{"compound": "tetragonal lead titanium oxide", "system": "under biaxial strain of -1.2% in the (001) plane", "experiment": "unstrained PbTiO3 (P4mm): volume 12.62 Å³/atom (298 K, diffraction)", "method": "DFT (PBE)", "remark": "doubtful: it relaxed to a cell whose proportions differ from the given one's by over 8%", "volume [A^3/atom]": 14.1}
{"compound": "Sn3Zn3As4", "space_group": "P-42m", "system": "at 0.5 GPa", "method": "PET-OMat-S (machine-learned potential)", "volume [A^3/atom]": 26.1}